DFT results

K₃Mn₅Al₂TiO₁₆ (P1) by r2SCAN+rVV10 -> bulk modulus 78 GPa
Ni4Pd4Te (I4/mmm), double counting: fixed, bands: r2scan, kelvin: 600 by r2SCAN+DMFT at 600 K with a fixed double counting, paramagnetic -> paramagnet's gap by DMFT 0.0 eV, paramagnet's largest lasting local moment along one axis by DMFT 0.40 μB, largest instantaneous local moment along one axis by DMFT 1.02 μB
Th₂OsTe (P6₃/mmc) by r2SCAN+rVV10 -> volume 28.9 Å³/atom
NaCl-type tin selenide by vdW-DF3-opt2 -> volume 27.2 Å³/atom; vs experiment: volume 27.27 Å³/atom (diffraction)